DFT results

HSE06 run on LaYO₃ (lanthanum yttrium oxide) in P3m1, #156 finished: calculated band gap = 5.53 eV
DD-RSH-CAM with spin-orbit coupling run on LuMg₂TaN₄ (lutetium magnesium tantalum nitride) in P2/c, #13 finished: calculated band gap = 1.92 eV
PBE run on PbS (lead sulfide) in Cmcm, #63 finished: calculated band gap = 1.15 eV [expt.: PbS (NaCl type, Fm-3m): band gap 0.42 eV (300 K, direct)]
HSEsol run on Rb₂PtCl₅ (rubidium platinum chloride) in P4/mmm, #123 finished: calculated band gap = 0.00 eV
r²SCAN+rVV10 run on Li₃BN₂ in I4/mmm, #139 finished: calculated band gap = 3.01 eV
r²SCAN+U run on CoThI₅F in P1, #1 finished: calculated band gap = 2.24 eV
PBE run on Bi₂Hg₃S₂Cl₈ in C2/m, #12 finished: calculated band gap = 2.77 eV [expt.: band gap 3.26 eV (optical measurement)]
r2SCAN run on Rb₃MgPd₂F₉ (rubidium magnesium palladium fluoride) in P4/mmm, #123 finished: calculated band gap = 1.81 eV
r²SCAN+rVV10 run on CsOH·2H₂O in P4mm, #99 finished: calculated band gap = 5.31 eV
HSE06 run on Y2NCl3 in P21/m finished: calculated band gap = 4.23 eV
r2SCAN run on AlW3N6 in C2/m finished: calculated band gap = 1.44 eV
HSE06 run on Rb₂Zn₃TeS₃ in Cc, #9 finished: calculated band gap = 3.48 eV
HSE06 run on CsRuO₃ (cesium ruthenium oxide) in P6₃/mmc, #194 finished: calculated band gap = 2.66 eV
PBEsol run on NbV₂Al intermetallic in Fm3̄m, #225 finished: calculated band gap = 0.09 eV
r2SCAN run on HfZrTi4 in P6/mmm finished: calculated band gap = 0.00 eV
DD-r²SCANH run on Al2Si3O8F2 in P1 finished: calculated band gap = 10.47 eV
HSE06+D3 run on CaMgZnBi₂ intermetallic in P3m1, #156 finished: calculated band gap = 0.39 eV
r²SCANh run on PbS₂O₇ in C2, #5 finished: calculated band gap = 6.18 eV
HSE06 run on Cd₂B₂O₅ in Pc, #7 finished: calculated band gap = 3.96 eV
evGW0 run on hexagonal Na₃P in P6₃/mmc, #194 finished: calculated band gap = 1.78 eV
r2SCAN run on ScC₈N in Pmma, #51 finished: calculated band gap = 0.00 eV
r2SCAN run on SrCu₂ZnOSe₂ in C2, #5, NSP calculation finished: calculated band gap = 0.65 eV
DD-r²SCANH with spin-orbit coupling run on KLaF₄ (potassium lanthanum fluoride) in P4/mmm, #123 finished: calculated band gap = 12.19 eV
r²SCAN+rVV10 run on GdTaO₄ (gadolinium tantalum oxide) in P2/c, #13 finished: calculated band gap = 4.50 eV
r²SCAN+U run on PbCuMn₂O₆ (lead copper manganese oxide) in Cmmm, #65 finished: calculated band gap = 0.00 eV
r2SCAN run on Ca₂Pd₃Sb₄ (calcium palladium antimonide) in I4/mmm, #139 finished: calculated band gap = 0.00 eV
HSE06 run on LuCu₅S₄ (lutetium copper sulfide) in P2/m, #10 finished: calculated band gap = 2.19 eV
r2SCAN run on UCoH (uranium cobalt hydride) in Cmcm, #63, NSP calculation finished: calculated band gap = 0.00 eV
HSE06 run on CsBaSb (cesium barium antimonide) in P4/nmm, #129 finished: calculated band gap = 1.68 eV
GW (G0W0@r²SCAN) run on KYGeS₄ in P2₁, #4 finished: calculated band gap = 4.19 eV [expt.: band gap 3.15 eV]
rev-vdW-DF2 run on SnP₂Se₂S₄ in P1, #1 finished: calculated band gap = 0.68 eV
HSE06 run on BaSO₄ in Imma, #74 finished: calculated band gap = 7.17 eV